formula & space group & method & result & experiment \\
\hline
tetragonal Rh$_{2}$AgSn$_{2}$ & P4/mbm, #127 & MACE-MPA-0 (machine-learned potential) & G$_{H}$ 38.24 GPa; VRH Young's modulus 104.0 GPa; elastic stiffness constant C$_{11}$ 178.8 GPa; elastic stiffness constant C$_{12}$ 118.1 GPa; elastic stiffness constant C$_{13}$ 94.64 GPa; elastic stiffness constant C$_{33}$ 151.8 GPa & - \\
cubic BaO & F$\bar{4}$3m, #216 & AM05 & G$_{H}$ 10.30 GPa; VRH Young's modulus 29.07 GPa; elastic stiffness constant C$_{11}$ 60.29 GPa; elastic stiffness constant C$_{12}$ 51.90 GPa; elastic stiffness constant C$_{44}$ 18.48 GPa; Hill-averaged Poisson ratio 0.411 & BaO (Fm-3m): shear modulus 36.7 GPa, Poisson's ratio 0.297 (isotropic average of measured elastic constants) \\
hexagonal Zr$_{3}$Ni$_{4}$Si$_{2}$ & P$\bar{6}$2m, #189 & PET-OMat-S (machine-learned potential) & G$_{H}$ 76.54 GPa; VRH Young's modulus 197.7 GPa; elastic stiffness constant C$_{11}$ 239.3 GPa; elastic stiffness constant C$_{12}$ 95.41 GPa; elastic stiffness constant C$_{13}$ 130.6 GPa; elastic stiffness constant C$_{33}$ 236.3 GPa & - \\
monoclinic V$_{3}$SiGe$_{5}$ & C2, #5 & PET-MAD-S 1.6 (machine-learned potential) & G$_{H}$ 115.8 GPa; VRH Young's modulus 274.3 GPa; maximum zone-centre vibrational frequency of the computational cell 356.4 cm-1; E$_{mix}$ (ref. VSi$_{2}$ and VGe$_{2}$, both P6222) 15.98 meV atom⁻¹; Hill-averaged Poisson ratio 0.185; aggregate compressional wave velocity V$_{P}$ 6.455 km/s & - \\
trigonal Rb$_{2}$PtC$_{6}$N$_{6}$ & P$\bar{3}$1m, #162 & GGA-PBEsol & G$_{H}$ 4.96 GPa; VRH Young's modulus 13.41 GPa; elastic stiffness constant C$_{11}$ 19.84 GPa; elastic stiffness constant C$_{12}$ 12.02 GPa; elastic stiffness constant C$_{13}$ 13.48 GPa; elastic stiffness constant C$_{33}$ 17.31 GPa & - \\
orthorhombic LiIn$_{2}$BiSeS & Imm2, #44 & r²SCAN & G$_{H}$ 15.73 GPa; VRH Young's modulus 41.05 GPa; E$_{mix}$ (ref. LiIn$_{2}$BiSe$_{2}$ and LiIn$_{2}$BiS$_{2}$, both I$\bar{4}$m2) 1.868 meV atom⁻¹; Hill-averaged Poisson ratio 0.304; aggregate compressional wave velocity V$_{P}$ 3.228 km/s; isotropic aggregate V$_{S}$ 1.712 km/s & - \\
tetragonal Y$_{3}$Pd$_{2}$Al & P4/mmm, #123 & SevenNet-l3i5 (machine-learned potential) & G$_{H}$ 18.15 GPa; VRH Young's modulus 50.65 GPa; elastic stiffness constant C$_{11}$ 109.4 GPa; elastic stiffness constant C$_{12}$ 64.11 GPa; elastic stiffness constant C$_{13}$ 68.94 GPa; elastic stiffness constant C$_{33}$ 103.0 GPa & - \\
monoclinic ordered Zn$_{0.6}$Cd$_{0.2}$Hg$_{0.2}$Se$_{0.2}$Te$_{0.8}$ & Pm, #6 & Stillinger-Weber (force field) & G$_{H}$ 20.83 GPa; VRH Young's modulus 55.21 GPa; maximum zone-centre vibrational frequency of the computational cell 293.1 cm-1; E$_{mix}$ (ref. Cd$_{4}$HgSeTe$_{4}$ and Zn$_{4}$HgSeTe$_{4}$, both R3m) 15.00 meV atom⁻¹; Hill-averaged Poisson ratio 0.326; aggregate compressional wave velocity V$_{P}$ 3.588 km/s & - \\
Au2Ag7PdSn2 & Cm & MACE-MPA-0 (machine-learned potential) & G$_{H}$ 19.42 GPa; VRH Young's modulus 53.79 GPa; maximum zone-centre vibrational frequency of the computational cell 144.3 cm-1; Hill-averaged Poisson ratio 0.385; aggregate compressional wave velocity V$_{P}$ 3.065 km/s; isotropic aggregate V$_{S}$ 1.327 km/s & - \\
post-perovskite CaSnO$_{3}$ & - & r²SCAN & G$_{H}$ 78.30 GPa; VRH Young's modulus 199.9 GPa; Hill-averaged Poisson ratio 0.277; aggregate compressional wave velocity V$_{P}$ 6.707 km/s; isotropic aggregate V$_{S}$ 3.727 km/s; θ$_{D}$^el 537.1 K & CaSnO3 (Pnma): shear modulus 89.3 GPa (powder, ultrasonic interferometry); CaSnO3 (orthorhombic, Pnma): longitudinal speed of sound 6.97 km/s (polycrystal), transverse speed of sound 4.02 km/s (polycrystal) \\
monoclinic PbCdSn$_{2}$Se$_{2}$S$_{2}$ & C2/m, #12 & GGA-PBEsol & G$_{H}$ 24.99 GPa; VRH Young's modulus 65.73 GPa; maximum zone-centre vibrational frequency of the computational cell 217.0 cm-1; Hill-averaged Poisson ratio 0.315; aggregate compressional wave velocity V$_{P}$ 3.760 km/s; isotropic aggregate V$_{S}$ 1.953 km/s & - \\
monoclinic Ti$_{2}$CoNiPt$_{4}$Al$_{4}$ & Cm, #8 & EAM (force field) & G$_{H}$ 49.51 GPa; VRH Young's modulus 134.6 GPa; maximum zone-centre vibrational frequency of the computational cell 326.1 cm-1; E$_{mix}$ (ref. TiCoPt$_{2}$Al$_{2}$ and TiNiPt$_{2}$Al$_{2}$, both Amm2) 0.008 meV atom⁻¹; Hill-averaged Poisson ratio 0.359; aggregate compressional wave velocity V$_{P}$ 4.697 km/s & - \\
rhombohedral Ca$_{3}$MoO$_{6}$ & R$\bar{3}$, #148 & PET-MAD-S 1.6 (machine-learned potential) & G$_{H}$ 48.75 GPa; VRH Young's modulus 128.0 GPa; elastic stiffness constant C$_{11}$ 195.1 GPa; elastic stiffness constant C$_{12}$ 71.22 GPa; elastic stiffness constant C$_{13}$ 85.07 GPa; elastic stiffness constant C$_{33}$ 154.0 GPa & - \\
trigonal Zr$_{3}$S$_{2}$Se$_{4}$ & P3m1, #156 & rVV10 & G$_{H}$ 22.88 GPa; VRH Young's modulus 56.82 GPa; elastic stiffness constant C$_{11}$ 114.4 GPa; elastic stiffness constant C$_{12}$ 25.47 GPa & - \\
Hf2NbVN4 & Cm & PET-OMat-S (machine-learned potential) & G$_{H}$ 128.2 GPa; VRH Young's modulus 325.0 GPa; Hill-averaged Poisson ratio 0.268; aggregate compressional wave velocity V$_{P}$ 6.213 km/s; isotropic aggregate V$_{S}$ 3.498 km/s; θ$_{D}$^el 520.4 K & - \\
Ir4CuAlGa2 & Amm2 & PET-OMAD-S (machine-learned potential) & G$_{H}$ 93.01 GPa; VRH Young's modulus 245.6 GPa; maximum zone-centre vibrational frequency of the computational cell 334.4 cm-1; E$_{mix}$ (ref. Ir$_{4}$CuGa$_{3}$ and Ir$_{4}$CuAl$_{3}$, both I4/mmm) 2.191 meV atom⁻¹; Hill-averaged Poisson ratio 0.320; aggregate compressional wave velocity V$_{P}$ 4.759 km/s & - \\
rhombohedral CaYPTe & R3m, #160 & HSE & G$_{H}$ 40.26 GPa; VRH Young's modulus 98.31 GPa; elastic stiffness constant C$_{11}$ 113.6 GPa; elastic stiffness constant C$_{12}$ 29.62 GPa; elastic stiffness constant C$_{13}$ 35.15 GPa; elastic stiffness constant C$_{33}$ 101.7 GPa & - \\
triclinic ordered LiSi$_{1.5}$Ge$_{0.5}$As$_{3}$ & P1, #1 & r²SCAN & G$_{H}$ 30.07 GPa; VRH Young's modulus 76.31 GPa; E$_{mix}$ (ref. LiGe$_{2}$As$_{3}$ and LiSi$_{2}$As$_{3}$, both Imm2) -0.056 meV atom⁻¹; Hill-averaged Poisson ratio 0.269; aggregate compressional wave velocity V$_{P}$ 4.923 km/s; isotropic aggregate V$_{S}$ 2.768 km/s & - \\
Au4InSi & P-1 & MACE-MPA-0 (machine-learned potential) & G$_{H}$ 13.92 GPa; VRH Young's modulus 38.87 GPa; Hill-averaged Poisson ratio 0.397; aggregate compressional wave velocity V$_{P}$ 2.506 km/s; isotropic aggregate V$_{S}$ 1.037 km/s; θ$_{D}$^el 128.9 K & - \\
monoclinic HfZr$_{4}$PtS$_{12}$ & C2/m, #12 & PET-OMat-S+D3(BJ) (machine-learned potential) & G$_{H}$ 21.54 GPa; VRH Young's modulus 54.80 GPa; maximum zone-centre vibrational frequency of the computational cell 335.6 cm-1; E$_{mix}$ (ref. Zr$_{2}$PtS$_{6}$ and HfZr$_{2}$S$_{6}$, both P$\bar{3}$1m) 2.690 meV atom⁻¹; Hill-averaged Poisson ratio 0.272 & - \\
monoclinic As & P2$_{1}$/c, #14 & r2SCAN+D3(BJ) & G$_{H}$ 18.27 GPa; VRH Young's modulus 46.06 GPa; Hill-averaged Poisson ratio 0.261 & As (R-3m): Young's modulus 75.8 GPa \\
rhombohedral LaYO$_{2}$ & R$\bar{3}$m, #166 & GGA-PBEsol & G$_{H}$ 43.34 GPa; VRH Young's modulus 113.8 GPa; elastic stiffness constant C$_{11}$ 149.6 GPa; elastic stiffness constant C$_{12}$ 61.88 GPa; elastic stiffness constant C$_{13}$ 72.25 GPa; elastic stiffness constant C$_{33}$ 222.4 GPa & - \\
CaIrGaAl & C2/m & PET-OMAD-S (machine-learned potential) & G$_{H}$ 27.62 GPa; VRH Young's modulus 71.48 GPa; Hill-averaged Poisson ratio 0.294; aggregate compressional wave velocity V$_{P}$ 3.639 km/s; isotropic aggregate V$_{S}$ 1.967 km/s; θ$_{D}$^el 244.4 K & - \\
tetragonal YFeB & P4/nmm, #129 & SevenNet-l3i5 (machine-learned potential) & G$_{H}$ 44.09 GPa; VRH Young's modulus 111.1 GPa; elastic stiffness constant C$_{11}$ 184.7 GPa; elastic stiffness constant C$_{12}$ 36.51 GPa; elastic stiffness constant C$_{13}$ 48.20 GPa; elastic stiffness constant C$_{33}$ 91.43 GPa & - \\
tetragonal Sr$_{2}$La$_{6}$LiMg$_{3}$ & I4mm, #107 & PET-OMat-S (machine-learned potential) & G$_{H}$ 13.43 GPa; VRH Young's modulus 33.72 GPa; maximum zone-centre vibrational frequency of the computational cell 257.4 cm-1; E$_{mix}$ (ref. SrLa$_{3}$Mg$_{2}$ and SrLa$_{3}$Li$_{2}$, both P4/mmm) -0.691 meV atom⁻¹; Hill-averaged Poisson ratio 0.255; aggregate compressional wave velocity V$_{P}$ 3.116 km/s & - \\
rhombohedral Na$_{2}$Sc$_{2}$TiSn$_{3}$O$_{12}$ & R3, #146 & MACE-MPA-0 (machine-learned potential) & G$_{H}$ 70.59 GPa; VRH Young's modulus 181.2 GPa; elastic stiffness constant C$_{11}$ 246.9 GPa; elastic stiffness constant C$_{12}$ 107.3 GPa; elastic stiffness constant C$_{13}$ 84.12 GPa; elastic stiffness constant C$_{33}$ 215.9 GPa & - \\
orthorhombic CsBeF$_{3}$ & P2$_{1}$2$_{1}$2$_{1}$, #19 & GGA-PBEsol & G$_{H}$ 7.45 GPa; VRH Young's modulus 19.40 GPa; Hill-averaged Poisson ratio 0.303; aggregate compressional wave velocity V$_{P}$ 2.714 km/s; isotropic aggregate V$_{S}$ 1.444 km/s & - \\
In5AlAsP5 & R3 & PET-OMAD-S (machine-learned potential) & G$_{H}$ 30.02 GPa; VRH Young's modulus 78.05 GPa; elastic stiffness constant C$_{11}$ 107.0 GPa; elastic stiffness constant C$_{12}$ 48.71 GPa; elastic stiffness constant C$_{13}$ 37.58 GPa; elastic stiffness constant C$_{33}$ 124.3 GPa & - \\
monoclinic ScSbSe$_{2}$Te & Cm, #8 & PET-OMat-S+D3(BJ) (machine-learned potential) & G$_{H}$ 22.92 GPa; VRH Young's modulus 57.07 GPa; Hill-averaged Poisson ratio 0.245 & - \\
MgZnIn4Si2N8 & Amm2 & SevenNet-l3i5 (machine-learned potential) & G$_{H}$ 69.16 GPa; VRH Young's modulus 179.8 GPa; maximum zone-centre vibrational frequency of the computational cell 752.3 cm-1; E$_{mix}$ (ref. MgIn$_{2}$SiN$_{4}$ and ZnIn$_{2}$SiN$_{4}$, both I$\bar{4}$2m) -0.311 meV atom⁻¹; Hill-averaged Poisson ratio 0.300; aggregate compressional wave velocity V$_{P}$ 6.560 km/s & - \\
tetragonal MoRhPt & I4mm, #107 & MACE-MPA-0 (machine-learned potential) & G$_{H}$ 121.0 GPa; VRH Young's modulus 314.1 GPa; elastic stiffness constant C$_{11}$ 439.2 GPa; elastic stiffness constant C$_{12}$ 144.4 GPa; elastic stiffness constant C$_{13}$ 187.4 GPa; elastic stiffness constant C$_{33}$ 410.4 GPa & - \\
monoclinic Ba$_{2}$HfZr$_{2}$O$_{8}$ & C2/m, #12 & r²SCAN & G$_{H}$ 41.48 GPa; VRH Young's modulus 110.6 GPa; E$_{mix}$ (ref. Ba$_{2}$Hf$_{3}$O$_{8}$ and Ba$_{2}$Zr$_{3}$O$_{8}$, both C2/m) -4.173 meV atom⁻¹; Hill-averaged Poisson ratio 0.333; aggregate compressional wave velocity V$_{P}$ 5.295 km/s; isotropic aggregate V$_{S}$ 2.651 km/s & - \\